Computed values

K₂HfCl₂Br₄ (C2/m)
functional: r²SCAN
density: 3.774 g/cm³
mean distance to the nearest neighbour: 2.686 Å
lattice constant a: 12.56 Å
lattice constant b: 7.483 Å
lattice constant c: 7.577 Å
β of the conventional cell: 126.9 °

SiBr₃ (R3̄)
functional: HSE06+D3
calculated band gap: 5.33 eV

TiO₂ (P3₂21)
functional: DFT-LDA
volume: 19.2 Å³ per atom
experiment: TiO2 (P42/mnm): volume = 10.41 Å³/atom (diffraction)

InGaAl₂Sb₄ (P4̄2m)
functional: HSE
calculated band gap: 0.92 eV

zinc-blende GaN (F4̄3m), [110]–[001] shear strain: +1.2%
functional: Stillinger-Weber (force field)
energy relative to the unstrained cell: 0.634 meV/atom
shear stress: 1.473 GPa

YCo₂SiP (I4mm)
functional: GGA-PBEsol
remark: without LO-TO splitting
highest zone-center phonon: 398 cm⁻¹

WAlS4 (Cmmm), +1.8% shear strain between [100] and [001]
functional: GGA-PBEsol
calculated band gap: 0.00 eV

Lu₃RhNi₂ (P4/mmm)
functional: vdW-DF2
bulk modulus: 91 GPa

La3YLu2Se3S3 (Cm)
functional: GGA-PBEsol
volume: 23.1 Å³ per atom

BaMg₅P₄ (P3̄m1)
functional: SevenNet-0+D3(BJ) (machine-learned potential)
shear modulus (Hill average): 28.45 GPa
Young's modulus (Hill average): 74.09 GPa
elastic constant C11: 98.22 GPa
elastic constant C12: 49.32 GPa
elastic constant C13: 43.34 GPa
elastic constant C33: 94.02 GPa

NiAs-type NbS (P6₃/mmc)
functional: mBEEF
volume: 15.3 Å³ per atom
experiment: volume = 15.42 Å³/atom (diffraction)

V₅Ni (P2/m), +1.5% biaxial strain parallel to (001)
functional: PET-OMat-S (machine-learned potential)
volume: 13.1 Å³ per atom

Ca₂CdO₃ (P3̄m1), with the lattice vectors of Ca₂MgO₃
functional: G0W0+BSE
binding energy of the lowest direct exciton: 0.663 eV
refractive index at 589 nm with excitons: 2.064

FrOsF₆ (R3̄m)
functional: r²SCAN
volume: 19.6 Å³ per atom

TiTaRu₂ (Cmcm)
functional: HSE
remark: doubtful: the average over energy may be far from the value at the Fermi level itself, and can even change the other way
density of states within about 0.2 eV of the Fermi level: 0.585 states/eV per atom

Nb3IrPt2 (P4/mmm)
functional: rev-vdW-DF2
density of states within about 0.2 eV of the Fermi level: 0.686 states/eV per atom